Calculated properties

* rock-salt NiO: PBE v_L 6.60 km/s, transverse acoustic velocity 3.33 km/s, Debye characteristic temperature 525 K; vs expt.: longitudinal speed of sound = 6.58 km/s (298 K), transverse speed of sound = 3.65 km/s (298 K), Debye temperature = 595 K (NaCl-type, T -> 0 K)
* rock-salt LiCl: LDA v_L 5.81 km/s, transverse acoustic velocity 3.46 km/s, Debye characteristic temperature 459 K; vs expt.: longitudinal speed of sound = 5.26 km/s (NaCl structure, polycrystal, derived from elastic constants and density, VRH average), transverse speed of sound = 3.06 km/s (at 298 K), Debye temperature = 422 K
* rock-salt NaBr (No. 225): optB88-vdW v_L 3.53 km/s, transverse acoustic velocity 2.04 km/s, Debye characteristic temperature 224 K; vs expt.: longitudinal speed of sound = 3.284 km/s (298 K), transverse speed of sound = 1.928 km/s (rock salt, 298 K, Hill average of single-crystal elastic constants, ultrasonic pulse), Debye temperature = 225 K (measured at about half the Debye temperature)
* pyrite-type NiSe2 (No. 205): optB88-vdW v_L 4.56 km/s, transverse acoustic velocity 2.38 km/s, Debye characteristic temperature 304 K; vs expt.: Debye temperature = 297 K (calorimetric, low-temperature limit)
* barium bismuth iron sulfide Ba2BiFeS5 (No. 62): RPBE v_L 3.14 km/s, transverse acoustic velocity 1.83 km/s, Debye characteristic temperature 195 K
* calcium copper oxide Ca2CuO3 (No. 71): BEEF-vdW v_L 6.65 km/s, transverse acoustic velocity 3.75 km/s, Debye characteristic temperature 514 K; vs expt.: Debye temperature = 513 K (polycrystal, calorimetric, heat capacity fit)
* orthorhombic FeSi2: r²SCAN+D4 v_L 8.87 km/s, transverse acoustic velocity 5.43 km/s, Debye characteristic temperature 777 K; vs expt.: Debye temperature = 618 K (beta, from Mössbauer f-factor, 300-850 K, Mössbauer spectroscopy)
* Ni (No. 225): vdW-DF2 v_L 5.50 km/s, transverse acoustic velocity 2.90 km/s, Debye characteristic temperature 421 K; vs expt.: longitudinal speed of sound = 5630 m/s (from measured elastic properties), transverse speed of sound = 3105 m/s (fcc, polycrystal), Debye temperature = 450 K (face-centered cubic, calorimetric, low-temperature specific heat)
* Au (Fm-3m): vdW-DF3-opt2 v_L 3.13 km/s, transverse acoustic velocity 1.05 km/s, Debye characteristic temperature 136 K; vs expt.: longitudinal speed of sound = 3240 m/s (293 K, hard drawn), transverse speed of sound = 1.2 km/s (approximate), Debye temperature = 170 K (approximate)
* ytterbium iron oxide YbFe2O4 (No. 166): RPBE v_L 5.46 km/s, transverse acoustic velocity 2.71 km/s, Debye characteristic temperature 385 K
* YAG (Y3Al5O12) (No. 230): r²SCAN v_L 8.64 km/s, transverse acoustic velocity 5.00 km/s, Debye characteristic temperature 747 K; vs expt.: longitudinal speed of sound = 8.6 km/s (garnet, single crystal), transverse speed of sound = 4.95 km/s (Voigt-Reuss-Hill average of measured elastic constants), Debye temperature = 747 K (garnet, from elastic constants)
* half-Heusler ZrCoSb: r²SCAN v_L 5.67 km/s; vs expt.: longitudinal speed of sound = 5.488 km/s (half-Heusler, ceramic)
* lead tantalum selenide PbTaSe2 (No. 187): LDA v_L 3.28 km/s, transverse acoustic velocity 1.57 km/s, Debye characteristic temperature 162 K; vs expt.: Debye temperature = 144 K (single crystal, calorimetric, low-temperature heat capacity)
* γ-Si3N4: PBE v_L 12.6 km/s, transverse acoustic velocity 7.92 km/s, Debye characteristic temperature 1262 K; vs expt.: longitudinal speed of sound = 12.55 km/s (cubic spinel (gamma), ceramic, Brillouin scattering), transverse speed of sound = 7.84 km/s (cubic spinel (gamma), ceramic, Brillouin scattering); Si3N4 (phase not stated): Debye temperature = 1150 K
* hawleyite (CdS): r²SCAN+D4 v_L 4.21 km/s, transverse acoustic velocity 1.87 km/s, Debye characteristic temperature 211 K; vs expt.: CdS (P63mc): longitudinal speed of sound = 4.5 km/s (single crystal, 300 K, piezoelectrically active mode); CdS (hexagonal, P63mc): Debye temperature = 215 K; CdS (hexagonal, class 6mm, P63mc): transverse speed of sound = 1.8 km/s (piezoelectrically stiffened shear mode v4D)
* spinel HgCr2Se4: PBE+D3 (remark: D3 may have made this false) v_L 3.96 km/s, transverse acoustic velocity 1.86 km/s, Debye characteristic temperature 220 K; vs expt.: Debye temperature = 540 K (spinel, high temperature range)
* PrNi5 (P6/mmm): revPBE v_L 5.05 km/s, transverse acoustic velocity 2.70 km/s, Debye characteristic temperature 366 K; vs expt.: Debye temperature = 230 K (hexagonal)
* PdPb2 intermetallic (No. 140): AM05 v_L 2.93 km/s, transverse acoustic velocity 1.33 km/s, Debye characteristic temperature 156 K; vs expt.: Debye temperature = 147 K (single crystal, calorimetric, normal-state low-temperature specific heat)
* orthorhombic CuTe: PBE v_L 1.78 km/s, transverse acoustic velocity 1.03 km/s, Debye characteristic temperature 79.7 K
* antimonselite (Sb2Se3): LAK v_L 2.45 km/s, transverse acoustic velocity 1.28 km/s, Debye characteristic temperature 122 K; vs expt.: Debye temperature = 240 K (80 K)
* zinc-blende InAs (No. 216): revPBE+D3 v_L 3.99 km/s, transverse acoustic velocity 2.12 km/s, Debye characteristic temperature 230 K; vs expt.: longitudinal speed of sound = 4.35 km/s, transverse speed of sound = 2.35 km/s, Debye temperature = 249 K (sphalerite, 0 K)
* Mn2SiO4 (Pnma): optB86b-vdW v_L 6.60 km/s, transverse acoustic velocity 3.25 km/s, Debye characteristic temperature 478 K; vs expt.: longitudinal speed of sound = 6.988 km/s (olivine, single crystal, 298 K, Hill average of single-crystal constants, resonance), transverse speed of sound = 3.636 km/s (olivine, single crystal, 298 K, Hill average of single-crystal constants, resonance), Debye temperature = 535.2 K (olivine, single crystal, 298 K, from elastic constants, Hill average of single-crystal constants, resonance)
* yttrium gallium oxide Y3Ga5O12 (No. 230): BLYP v_L 6.75 km/s, transverse acoustic velocity 3.79 km/s, Debye characteristic temperature 544 K; vs expt.: Debye temperature = 585 K (garnet, from elastic constants)
* YNi2B2C (No. 139): vdW-DF-cx v_L 6.93 km/s, transverse acoustic velocity 3.53 km/s, Debye characteristic temperature 530 K; vs expt.: Debye temperature = 537 K (calorimetric, specific heat)
* Na3Si17 (Fd-3m): optB88-vdW v_L 7.70 km/s, transverse acoustic velocity 4.47 km/s, Debye characteristic temperature 542 K; vs expt.: Debye temperature = 575 K (type-II clathrate, calorimetric, heat capacity)
* Ce3Pd3Bi4 (I-43d): MS2 v_L 3.65 km/s, transverse acoustic velocity 1.94 km/s, Debye characteristic temperature 223 K
* L21 Pd2HfAl: rev-vdW-DF2 v_L 4.22 km/s, transverse acoustic velocity 1.35 km/s, Debye characteristic temperature 180 K; vs expt.: Debye temperature = 177 K (cubic Heusler, calorimetric, heat capacity)
* hcp Zn (P63/mmc): vdW-DF2 (remark: it relaxed far from the starting structure) v_L 2.86 km/s, transverse acoustic velocity 1.56 km/s, Debye characteristic temperature 163 K; vs expt.: longitudinal speed of sound = 4.21 km/s (polycrystal, 295 K), transverse speed of sound = 2421 m/s (293 K, rolled), Debye temperature = 327 K (hcp)
* zinc-blende GaSb (No. 216): OFR2 v_L 4.36 km/s, transverse acoustic velocity 2.43 km/s, Debye characteristic temperature 263 K; vs expt.: longitudinal speed of sound = 4.26 km/s (298 K), transverse speed of sound = 2.52 km/s, Debye temperature = 269 K
* lithium yttrium fluoride LiYF4 (No. 88): PBE v_L 5.61 km/s, transverse acoustic velocity 2.91 km/s, Debye characteristic temperature 417 K
* spinel CuRh2S4: rev-vdW-DF2 v_L 5.36 km/s, transverse acoustic velocity 2.44 km/s, Debye characteristic temperature 319 K
* β-FeSe (No. 129): MS2 v_L 2.57 km/s, transverse acoustic velocity 1.61 km/s, Debye characteristic temperature 159 K; vs expt.: Debye temperature = 200 K (roughly, from the speeds of sound, on a single crystal)